DFT results

PBE+D3 run on Ba2GdInSe5 (Cmc21) (remark: in its own antiferromagnetic order) finished: net magnetic moment = 0.00 μB/atom
vdW-DF3-opt2 run on Co2TiSi (Fm-3m) finished: net magnetic moment = 0.49 μB/atom; vs experimental value: saturation moment per atom 0.49 μB (L2_1 Heusler, 5 K, SQUID magnetometry)
r2SCAN+rVV10 run on B6Ce (Pm-3m) (remark: in its own antiferromagnetic order) finished: net magnetic moment = 0.00 μB/atom
MS2 run on CY2 electride finished: net magnetic moment = 0.10 μB/atom
rev-vdW-DF2 run on Ge3V5 (I4/mcm) finished: net magnetic moment = 0.00 μB/atom
PBE+D3 run on YCrO4 (I41/amd) (remark: D3 may have made this false) finished: net magnetic moment = 0.17 μB/atom
DFT-PBEsol run on KS4SiYb (P21) finished: net magnetic moment = 0.13 μB/atom
PBE+U run on BaO11V6 (P63/mmc) finished: net magnetic moment = 0.56 μB/atom
PBE+U run on wolframite-type FeO4W (remark: in its own antiferromagnetic order) finished: net magnetic moment = 0.00 μB/atom
optB88-vdW run on ClFeO (Pmmn) (remark: in its own antiferromagnetic order) finished: net magnetic moment = 0.00 μB/atom
vdW-DF-cx run on GaTi2 (P63/mmc) finished: net magnetic moment = 0.00 μB/atom
DFT-HSE06 run on Cl4CuRb2 (Cmce) finished: net magnetic moment = 0.14 μB/atom
rev-vdW-DF2 run on Ce2O3 (P-3m1) finished: net magnetic moment = 0.40 μB/atom
RPBE run on O7Ti2Yb2 (Fd-3m) finished: net magnetic moment = 0.18 μB/atom
revPBE run on alpha-Sm (remark: 4f moments left out) finished: net magnetic moment = 0.00 μB/atom
HSEsol run on kagome-staircase Ni3O8V2 finished: net magnetic moment = 0.15 μB/atom
revPBE run on ThRh3 (Pm-3m) finished: net magnetic moment = 0.00 μB/atom
DFT-PBE run on alpha-IrV finished: net magnetic moment = 0.00 μB/atom
DFT-r2SCAN run on Ba2CuO6Te (C2/m) (remark: in its own antiferromagnetic order) finished: net magnetic moment = 0.00 μB/atom
DFT-HSE06 run on Ge3La5 (P63/mcm) finished: net magnetic moment = 0.18 μB/atom
revPBE run on lawrencite (Cl2Fe) (remark: it relaxed far from the starting structure) finished: net magnetic moment = 1.33 μB/atom; vs experimental value: saturation moment per atom 1.467 μB (single crystal, in a saturating field, 4.2 K, saturation magnetisation above the metamagnetic transition)
DFT-r2SCAN run on hexagonal GePd2 finished: net magnetic moment = 0.00 μB/atom
vdW-DF-cx run on A15 Cr3Ga (Pm-3n) finished: net magnetic moment = 0.00 μB/atom
r2SCAN+D4 run on NiSO4·H2O (C2/c) (remark: in its own antiferromagnetic order) finished: net magnetic moment = 0.00 μB/atom
DFT-PBE run on Cl2MoO (C2/m) finished: net magnetic moment = 0.00 μB/atom
DFT-PBE run on L21 Pd2SnTi finished: net magnetic moment = 0.00 μB/atom
optB86b-vdW run on FeO (Fm-3m) (remark: in its own antiferromagnetic order) finished: net magnetic moment = 0.00 μB/atom
vdW-DF-cx run on pyrite FeS2 (Pa-3) finished: net magnetic moment = 0.00 μB/atom
rev-vdW-DF2 run on EuO (Fm-3m) finished: net magnetic moment = 3.46 μB/atom; vs experimental value: saturation moment per atom 3.5 μB (rock salt, low-temperature limit)
revPBE run on B2 CoZr finished: net magnetic moment = 0.47 μB/atom
DFT-PBEsol run on thiospinel Cr2MnS4 finished: net magnetic moment = 0.14 μB/atom; vs experimental value: saturation moment per atom 0.171 μB (spinel, 1.5 K, extrapolated to zero field, magnetization)
OFR2 run on MnP-type IrSi (Pnma) finished: net magnetic moment = 0.00 μB/atom